Computed values

r²SCAN+D3(BJ) predicts that a neutral O vacancy (next to 2 Mg and 2 Sn) in magnesium tin oxide (MgSn3O4) (#25) (vs. pure elements, 32 atoms/cell) has a formation energy of 5.33 eV. PBE gives Pb4S2SeTe (#10) (remark: doubtful) a hole mass (harmonic mean over directions) of 0.131 m_e. PBE+D3(BJ) predicts that a sheet of δ-GaSe (P63mc) (4 layers) has a computed smallest direct gap of 1.148 eV. Experimentally, GaSe (P63mc) has a band gap of 2.3 eV (film, 3 layers, 77 K, scanning tunnelling spectroscopy). PBE+D3(BJ) gives NbS2Br2 (C2/m) a volume of 23.9 Å³ per atom. PBE gives the (110) surface plane of Fe2CoNi intermetallic (#47) (8.2-Å-thick slab) a density of states within about 0.2 eV of the Fermi level of 1.179 states/eV per atom, a spin polarisation near the Fermi level of -68.11 % and a largest spin moment on one atom of 2.804 μB. PBE predicts that the (11-20) surface plane of IrCo intermetallic (#166) (4.0-Å-thick slab) (remark: not the ground state) has a net magnetic moment of 0.91 μB per atom. HSE06@PBE predicts that the (11-20) surface plane of indium aluminum antimonide (InAlSb2) (#156) (8.9-Å-thick slab) has an ionization potential of 5.16 eV. PBEsol predicts that Hf substituting for Zr in Zn4ZrSb2As2 (P4/mmm) (1 in 4) has a substitution energy of 0.38 eV. revTPSS predicts that neutral Mo on the Ti site in Ti2WMoAl12 intermetallic (#139) (vs. pure elements, 32 atoms/cell) (remark: doubtful: it includes the strain energy of another functional's geometry) has a formation energy of 0.46 eV. revPBE+D3(BJ) predicts that Li3Bi (P63/mmc) has a computed widest gap near the Fermi level of 0.418 eV and a computed gap between filled and empty levels of 0.418 eV. When Li3Bi (Fm-3m) is measured, the band gap is 0.7 eV (thermal gap). HSE06@PBE gives the (11-20) IGZO surface (#160) (5.0-Å-thick slab) a computed smallest direct gap of 2.690 eV. In the lab, bulk InGaZnO4 (R-3m) shows a band gap of 3.5 eV (single crystal). optB88-vdW gives a 2D sheet of NbW2S3Se3 a work function of 5.79 eV.